First-principles data

Ba2TiO4 [P21/c] by DFT-HSE06 => theoretical minimum direct band gap 5.88 eV
sodium manganese trifluoride [No. 62] by DFT-HSE06 => theoretical minimum direct band gap 5.02 eV
scheelite-type BaWO4 [I41/a] by DFT-HSE06 => theoretical minimum direct band gap 6.46 eV
zero-dimensional perovskite tetracesium lead hexabromide [No. 167], on the r2SCAN+rVV10 structure by G₀W₀@r²SCAN, plus r²SCAN's shift by spin-orbit coupling => theoretical minimum direct band gap 5.40 eV; vs experimental value: optical gap = 3.94 eV (single crystal, 295 K, optical absorption)
potassium iodide [No. 225], on the r2SCAN+rVV10 structure by G₀W₀@r²SCAN => theoretical minimum direct band gap 6.58 eV; vs experimental value: band gap = 6.3 eV (direct)
terbium indate [No. 185] by B3LYP (remark: 4f levels left out) => theoretical minimum direct band gap 4.01 eV
TaYbBa2O6 [No. 225] by r²SCANh => theoretical minimum direct band gap 3.49 eV
orthoferrite SmFeO3, on the r2SCAN+U structure by mBJ (remark: 4f levels left out) => theoretical minimum direct band gap 2.63 eV; vs experimental value: optical gap = 2.06 eV
In2Li2SiSe6 [No. 9], on the r2SCAN+rVV10 structure by LC-ωPBE => theoretical minimum direct band gap 7.11 eV; vs experimental value: band gap = 2.54 eV (powder)
CdIn2S4 [Fd-3m], on the r2SCAN structure by HLE17 => theoretical minimum direct band gap 1.88 eV; vs experimental value: smallest direct gap = 2.62 eV (spinel, 300 K, allowed transition, optical)
cubic double perovskite barium zinc tungstate, on the r2SCAN structure by G₀W₀@PBE => theoretical minimum direct band gap 4.69 eV
AlO(OH) [Pmn21] by DFT-HSE06 => theoretical minimum direct band gap 7.88 eV
iridium diselenide [No. 62] by r²SCANh => theoretical minimum direct band gap 1.13 eV
Ga4Pb4GeS12 [No. 114], on the r2SCAN structure by mTASK => theoretical minimum direct band gap 3.89 eV; vs experimental value: band gap = 2.35 eV (tetragonal, approximate)
hexagonal yttrium orthoaluminate by HSEsol => theoretical minimum direct band gap 5.74 eV
InKS2 [No. 15], on the r2SCAN+rVV10 structure by r²SCAN0 => theoretical minimum direct band gap 4.22 eV